When AgCuIn2Te4 (I-42m) is calculated with DFT-LDA, the volume per atom is 30.3 Å3/atom.
When Sc2ZnSnO6 (R3) is calculated with r2SCAN meta-GGA, the lowest q = 0 optical phonon frequency ν_opt (minus sign if imaginary) is 113.2 cm⁻¹, the mean high-frequency relative permittivity is 4.292, the polarization-averaged long-wavelength refractive index is 2.072 and the birefringence (ne − no) is -0.053.
We ran BEEF-vdW on KRbH2I4 (I422) and found that its ΔHf is -0.89 eV atom⁻¹.
We ran BEEF-vdW on Ta5Nb3Pt2 (Amm2) and found that its computed VBM–CBM gap is 0.00 eV.
We ran DFT (PBEsol) on SrCaAuP (F-43m) (remark: without LO-TO splitting) and found that its top zone-centre optical mode is 166 cm⁻¹.
We ran r2SCAN+D3(BJ) on Au4H4SeS3 (Cm) (-1.6% equibiaxial strain in (100)) and found that its lattice constant a is 12.13 Å, its b-axis length is 6.911 Å, its cell length c is 6.106 Å, its crystal density is 7.233 g/cm3, its average nearest-neighbor distance is 1.695 Å and its shortest Au–neighbor distance in the first coordination shell is 2.308 Å.
When HfO2 (Pa-3) is calculated with HSE06 hybrid DFT, the lowest q = 0 optical phonon frequency ν_opt (minus sign if imaginary) is -135.1 cm⁻¹.
When Ga5P2AsSb2 (R3m) is calculated with r2SCAN meta-GGA, the ΔHf is -0.32 eV atom⁻¹.
When IrRhCdGa (F-43m) is calculated with HSE06 hybrid DFT, the elastic stiffness coefficient c44 is 74.85 GPa, the Poisson's ratio (Hill) is 0.344, the aggregate compressional wave velocity VP is 4.692 km/s, the transverse acoustic velocity vT in polycrystalline form is 2.285 km/s and the Debye temperature from elastic constants is 310.3 K.
When BaCaBO3F (P-6) is calculated with DFT (PBEsol), the lowest q = 0 optical phonon frequency ν_opt (minus sign if imaginary) is 94.01 cm⁻¹, the mean high-frequency relative permittivity is 3.007, the polarization-averaged long-wavelength refractive index is 1.734 and the birefringence (ne − no) is -0.031.
We ran HSE06 hybrid DFT on CdZn2In2O6 (R3m) and found that its lowest q = 0 optical phonon frequency ν_opt (minus sign if imaginary) is 46.02 cm⁻¹.
When MgSi (Cmcm) is calculated with r2SCAN meta-GGA, the density of states within about 0.2 eV of the Fermi energy is 0.312 states/eV per atom, the average vF is 7.804 10⁵ m/s, the direction-averaged Drude plasma frequency is 5.813 eV and the ⟨ρλ⟩ (orientational average) is 13.14 10⁻¹⁶ Ω m².
When CsKBrI (R3m) (uniaxial strain ε = -1% along [0001]) is calculated with r2SCAN meta-GGA, the static dielectric constant is 5.1.
We ran HSE06 hybrid DFT on GaAl3P3As (Pmm2) and found that its computed VBM–CBM gap is 2.09 eV.
When beta-magnesium silicide (+2% equibiaxial strain in (111)) is calculated with r2SCAN meta-GGA, the lattice constant a is 6.397 Å, the crystal density is 1.947 g/cm3, the average nearest-neighbor distance is 2.727 Å, the shortest Si–neighbor distance in the first coordination shell is 2.727 Å, the largest Si–ligand distance in the first coordination shell is 2.784 Å and the (111) out-of-plane strain is -0.757 %. Experiment gives unstrained Mg2Si (Fm-3m) a = 6.338 Å and a density of 1.99 g/cm³ (300 K).
We ran DFT (PBEsol) on YZrIn (I4mm) and found that its lowest q = 0 optical phonon frequency ν_opt (minus sign if imaginary) is 119.0 cm⁻¹, its phonon-limited basal-plane resistivity at 300 K is 34.01 micro-ohm cm, its c-axis electron-phonon resistivity at 300 K is 70.42 micro-ohm cm, its λep is 0.472 and its electron mean free path (EMFP) at 300 K is 4.145 nm.
When lanthanum ditelluride (C2/m) (uniaxial strain ε = +0.75% along [100]) is calculated with RS-DDH, the computed lowest direct bandgap is 1.369 eV.
We ran r2SCAN+SOC on Zn5S4Te (R3m) and found that its ΔHf is -0.85 eV atom⁻¹.
We ran PBEsol+D3 on PH2F3 (Cmcm) and found that its volume per atom is 10.3 Å3/atom.
When WMoRuPt (Pmmm) (lattice fixed to that of NbMoRuPt) is calculated with DFT (PBEsol), the electron-phonon resistivity at 300 K is 14.1 micro-ohm cm.
We ran HSE06 hybrid DFT on MnIn (P6/mmm) (uniaxial strain ε = -1% along [11-20]) and found that its computed VBM–CBM gap is 0.00 eV.
When Hg2Zn2Se3Te (Pm) is calculated with PET-OMAD-S (machine-learned potential), the lowest q = 0 optical phonon frequency ν_opt (minus sign if imaginary) is 10.98 cm⁻¹.
We ran r2SCAN meta-GGA on TiAlH6 (R-3) (remark: doubtful: it relaxed to a cell whose proportions differ from the given one's by over 8%) and found that its volume per atom is 8.2 Å3/atom.
When CuAuIn (Imma) is calculated with HSE06 hybrid DFT, the lowest q = 0 optical phonon frequency ν_opt (minus sign if imaginary) is -25.64 cm⁻¹.